Computed values

Within MACE-MPA-0 (machine-learned potential), Li$_{2}$Fe$_{3}$NbO$_{8}$ in R$\bar{3}$m, rhombohedral (remark: not the ground state; without LO-TO splitting) is found to have a top zone-centre optical mode of 624 cm-1. TiWRu$_{2}$ in P4/mmm, tetragonal was studied in WC, where its E$_{f}$ equals -0.26 eV per atom. A sheet of GeYSbSe4 (on the lattice of GeBiSbSe4) was studied in HSE06@PBE, where its theoretical minimum direct band gap equals 1.824 eV. Within GGA-PBE, Cs$_{2}$SnGeI$_{6}$ in P4/m, tetragonal (ε = -3% along [001], all other strain components zero) is found to have a theoretical minimum direct band gap of 0.413 eV. In the lab, Cs2SnGeI6 (alloy, R3m) shows a band gap of 1.5 eV (film, optical absorption). Within GGA-PBE, tetragonal ordered SnS0.2Se0.2Te0.6 in I4mm, tetragonal ((110) biaxial strain, ε = +3%) is found to have a unit-cell parameter a of 4.489 Å, a unit-cell parameter c of 32.31 Å, a ρ of 5.550 g/cm3, an avg. NN distance r$_{NN}$ of 2.910 Å, a shortest Se nearest-neighbour distance of 2.782 Å and a longest Se bond length in the first coordination shell of 3.547 Å. Mo$_{2}$SSe$_{2}$Te in P3m1, trigonal (-0.8% biaxial strain parallel to (0001)) was studied in PBE+D3(BJ), where its theoretical bandgap equals 0.50 eV. CoAgAl in P3m1 was studied in EAM (force field), where its volume equals 14.9 Å³/atom. Within HSE06, a two-dimensional (2D) nanosheet of ScSnSbS$_{4}$ is found to have a theoretical minimum direct band gap of 1.273 eV. Within GGA-PBE, Sc$_{4}$InAl$_{3}$N$_{8}$ in C2/m, monoclinic (ε = +1% along [100], all other strain components zero) is found to have an average electron effective mass of 0.47 m₀. Within CHGNet 0.3.0 (machine-learned potential), Pt$_{5}$NiSi$_{3}$ in Amm2, orthorhombic (remark: doubtful: it relaxed to a cell whose proportions differ from the given one's by over 8%) is found to have a volume of 14.7 Å³/atom. CsLiNiF$_{6}$ in F$\bar{4}$3m, cubic was studied in MACE-MPA-0 (machine-learned potential), where its lowest q = 0 optical phonon frequency ν$_{opt}$ (minus sign if imaginary) equals -125.3 cm-1. Cd2MnTe3 in Cm (+1% uniaxial strain along [010]) was studied in LDA, where its magnetization M equals 0.00 μB per atom.